Calculated properties

- V2MoO8 (Cmm2, #35): r²SCAN atomic volume 13 Å³ per atom; vs experiment: volume 13.18 Å³/atom (diffraction)